Calculated properties

tetragonal Pb4SnSe5 [I4/mmm] by PET-MAD-S 1.6 (machine-learned potential) (remark: without LO-TO splitting) → highest phonon wavenumber at q = 0 (without LO–TO splitting) 147 cm-1; vs observed: Pb0.8Sn0.2Se (alloy, Fm-3m): highest zone-centre phonon = 49 cm⁻¹ (film, 300 K, infrared reflectance)
TiCoNi2Al2 [Amm2] by SevenNet-l3i5 (machine-learned potential) (remark: doubtful: it relaxed to a cell whose proportions differ from the given one's by over 8%; without LO-TO splitting) → highest phonon wavenumber at q = 0 (without LO–TO splitting) 336 cm-1
rhombohedral Hf2N2ClBr [R3m] by LDA (remark: without LO-TO splitting) → highest phonon wavenumber at q = 0 (without LO–TO splitting) 645 cm-1
rhombohedral In2SeS [R3m] by BLYP+D3 (remark: without LO-TO splitting) → highest phonon wavenumber at q = 0 (without LO–TO splitting) 251 cm-1
orthorhombic InGaAlP3 [Imm2] by SevenNet-l3i5 (machine-learned potential) (remark: without LO-TO splitting) → highest phonon wavenumber at q = 0 (without LO–TO splitting) 392 cm-1
orthorhombic Y2Sc3N5 [Immm] by PBEsol (remark: without LO-TO splitting) → highest phonon wavenumber at q = 0 (without LO–TO splitting) 625 cm-1
trigonal NiCdSn2 [P-3m1] by PBEsol (remark: without LO-TO splitting) → highest phonon wavenumber at q = 0 (without LO–TO splitting) 199 cm-1
monoclinic Sr3Ca2O5 [C2/m] by LDA (remark: without LO-TO splitting) → highest phonon wavenumber at q = 0 (without LO–TO splitting) 469 cm-1
tetragonal Ti2AgCu [P4mm] by PET-OMAD-S (machine-learned potential) (remark: without LO-TO splitting) → highest phonon wavenumber at q = 0 (without LO–TO splitting) 302 cm-1
tetragonal TiRuGe [P4/nmm] by PET-MAD-S 1.6 (machine-learned potential) (remark: without LO-TO splitting) → highest phonon wavenumber at q = 0 (without LO–TO splitting) 334 cm-1
tetragonal InGa4As5 [I-4] by PET-MAD-S 1.6+D3(BJ) (machine-learned potential) (remark: without LO-TO splitting) → highest phonon wavenumber at q = 0 (without LO–TO splitting) 259 cm-1
orthorhombic FeCoPtNi [Pmm2] by PET-OMat-S (machine-learned potential) (remark: without LO-TO splitting) → highest phonon wavenumber at q = 0 (without LO–TO splitting) 234 cm-1
orthorhombic CoNiB [Ima2] by PET-OMat-S (machine-learned potential) (remark: without LO-TO splitting) → highest phonon wavenumber at q = 0 (without LO–TO splitting) 505 cm-1
trigonal TaWC [P3m1] by PET-MAD-S 1.6 (machine-learned potential) (remark: without LO-TO splitting) → highest phonon wavenumber at q = 0 (without LO–TO splitting) 643 cm-1
monoclinic NiZnGa4 [C2/m] by PET-OMat-S (machine-learned potential) (remark: without LO-TO splitting) → highest phonon wavenumber at q = 0 (without LO–TO splitting) 235 cm-1
Na3Cl2I [P-3m1] by PBE (remark: without LO-TO splitting) → highest phonon wavenumber at q = 0 (without LO–TO splitting) 206 cm-1